First-principles data

Calculations on spinel CdCr₂O₄ in Fd3̄m with r2SCAN+D4 (remark: without LO-TO splitting) yield a highest zone-center phonon of 697 cm-1. Experiment gives it a highest zone-centre phonon of 647 cm⁻¹ (cubic spinel, single crystal, 290 K, Raman scattering).

Calculations on hexagonal W₅B₂₁ in P6₃/m with r2SCAN0 yield a formation energy of -0.23 eV/atom.

With optB88-vdW, we obtain for zincblende HgTe a TO phonon at Γ of 99.5 cm⁻¹. As measured, it has a zone-centre TO phonon of 14.6 meV (zincblende, 4 K).

With HSE06, we obtain for rocksalt CaSe a computed least direct gap of 4.04 eV. As measured, CaSe (Fm-3m) has a smallest direct gap of 4.9 eV.

With GGA-PBE, we obtain for rock-salt BaS in Fm-3m a volume of 33.3 Å³/atom. In the lab, it shows a volume of 32.58 Å³/atom (diffraction).

Calculations on orthorhombic CsPbBr₃ in Pnma with optB88-vdW, Reuss's bound, as under hydrostatic pressure (remark: it relaxed far from the starting structure) yield a bulk modulus of 16 GPa. Experiment gives CsPbBr3 (Pnma) a bulk modulus of 17.5 GPa (orthorhombic perovskite, 300 K, high-pressure synchrotron powder XRD).

Calculations on rhombohedral CsGeCl3 in R3m with LAK yield a formation energy of -1.61 eV/atom.

Calculations on α-CdSO4 in Pmn21 with PBE+D3 yield a computed least direct gap of 3.46 eV.

With rev-vdW-DF2, we obtain for Co2TiSi in Fm-3m a spin moment of Co of 1.00 μB and a spin moment of Ti of 0.01 μB.

Calculations on rutile CoF₂ with optB88-vdW yield a bulk modulus of 111 GPa. Experimentally, it has a bulk modulus of 110.41 GPa (rutile, 298 K, adiabatic, Hill average from single-crystal elastic constants, ultrasonic pulse).

With rVV10, we obtain for monoclinic KInSe₂ in C2/c (remark: it relaxed far from the starting structure) a computed band gap of 1.19 eV. As measured, KInSe2 (C2/c) has a band gap of 2.71 eV (film, UV/visible spectroscopy).

Calculations on antifluorite Na2S in Fm-3m with HSE06 yield a computed band gap of 3.47 eV.